Calculated properties

PET-OMat-S (machine-learned potential) predicts that a (001)-oriented surface of ordered W₀.₆Mo₀.₄ in C2/m, no. 12 (10.0 Å thick layer) has a surface energy per unit area of 3.20 J m-2.

WC predicts that a neutral missing aluminum atom (site 1 of 2) in InGa₃Al₂N₆ in Cm, no. 8 (relative to the pure elements, supercell of 36 atoms) (remark: doubtful: it includes the strain energy of another functional's geometry) has a ΔEf of 9.54 eV.

PBE+D3(BJ) predicts that a nanosheet of HfSSe in P3m1, no. 156 (N = 3 layers) has a ⟨dNN⟩ of 2.581 Å, a geometric thickness (center to center of the outermost atoms) of 14.91 Å and an average spacing between adjacent layers of 5.939 Å.

r2SCANh predicts that a substitutional phosphorus impurity at the sulfur site (site 3 of 3) in ordered SnS₁.₅Se₀.₅ in P3m1, no. 156 (1/12 substitution) has a theoretical HOMO-LUMO gap of 0.263 eV.

r2SCAN+rVV10 predicts that TaNbW2SSe7 in Pm (remark: doubtful: it includes the strain energy of another functional's geometry) has a formation energy from the elements of -0.80 eV/atom.

PBE predicts that a substitutional arsenic impurity at the germanium site in ordered Sn₀.₁₂₅Ge₀.₁₂₅Si₀.₇₅ in P4̄2m, no. 111 (1/4 substitution) has a unit-cell edge length a of 5.623 Å, a c-axis lattice parameter of 5.686 Å, a mean distance between the dopant and its 4 nearest neighbours of 2.476 Å and a change in cell volume per atom of -0.190 %.

HSE06@PBE predicts that a (112̄0)-oriented surface of ordered Mg₀.₅Zn₀.₅S₀.₅Se₀.₅ in P3m1, no. 156 (4.0 Å thick layer) has a theoretical band gap Eg of 4.05 eV.

PBEsol predicts that InAl₆P₅As₂ in Imm2, no. 44 has a unit-cell edge length a of 3.948 Å, a lattice parameter b of 3.955 Å and a c-axis lattice parameter of 39.07 Å.

r2SCAN+D3(BJ) predicts that a nanosheet of ordered W₀.₅Mo₀.₅SSe in Cm, no. 8 (layer count 1) has a hole eff. mass (directional harmonic avg.) of 0.491 m0.

LDA predicts that a (001)-oriented surface of tetragonal LaC₂ in I4/mmm, no. 139 (9.8 Å thick layer) has a work function of 4.44 eV.

PBE0@PBE predicts that YNbO4 in P21 has a theoretical minimum vertical band gap of 5.579 eV. In experiments on YNbO4 (C2/c), the band gap is 4.4 eV (transmittance).

PBE predicts that Sb substituting for Se (site 2 of 3) in W2SSe3 in P3m1 (1 in 12) (remark: doubtful) has a total spin magnetic moment of the cell of 0.272 μ_B and a maximum local spin moment of 0.056 μ_B.

r²SCAN gives ordered ThAs₀.₂₅P₀.₇₅ in Im3̄m, no. 229 a density of states within about 0.4 eV of the Fermi energy of 0.647 states/eV per atom.

PBEsol gives a nanosheet of HfSn₂Te₃S₂Se (remark: doubtful) a work function of 5.43 eV.

PBEsol gives a substitutional selenium impurity at the arsenic site (site 2 of 2) in Ga₇As₄Sb₃ in R3, no. 146 (1/8 substitution) (remark: doubtful: it includes the strain energy of another functional's geometry) an energy of substitution of -0.15 eV.

PBE+D3(BJ) gives a nanosheet of GaS in R3̄m, no. 166 (N = 3 layers) a theoretical band gap Eg of 1.86 eV. Experiment gives GaS (3-layer polytype, R-3m) a band gap of 2.55 eV (film, room-temperature photoluminescence).